Calculated properties

## As1 Ba1 Bi1 Ca1 O6 (R3)
MACE-MPA-0+D3(BJ) (machine-learned potential) results
elastic tensor component C44: 46.40 GPa
VRH Poisson's ratio: 0.309
polycrystalline P-wave velocity: 5.462 km s⁻¹
shear sound speed (polycrystalline): 2.871 km s⁻¹
ΘD (elastic): 396.1 K

## RbScGeBr6 (P312)
PET-OMat-S (machine-learned potential) results
elastic tensor component C44: 4.37 GPa
VRH Poisson's ratio: 0.329
polycrystalline P-wave velocity: 2.324 km s⁻¹
shear sound speed (polycrystalline): 1.173 km s⁻¹
ΘD (elastic): 116.5 K

## La1 Sn2 (P-3m1)
PET-MAD-S 1.6 (machine-learned potential) results
remark: doubtful: it relaxed to a cell whose proportions differ from the given one's by over 8%
elastic tensor component C44: 27.01 GPa
VRH Poisson's ratio: 0.382
polycrystalline P-wave velocity: 3.426 km s⁻¹
shear sound speed (polycrystalline): 1.500 km s⁻¹
ΘD (elastic): 161.8 K

## La3Al (Pm-3m)
DFT-PBEsol results
elastic tensor component C44: 29.10 GPa
VRH Poisson's ratio: 0.276
polycrystalline P-wave velocity: 3.420 km s⁻¹
shear sound speed (polycrystalline): 1.901 km s⁻¹
ΘD (elastic): 204.7 K
measured: Debye temperature = 160 K (single crystal, calorimetric, T^3 term of the low-temperature heat capacity in 5 T)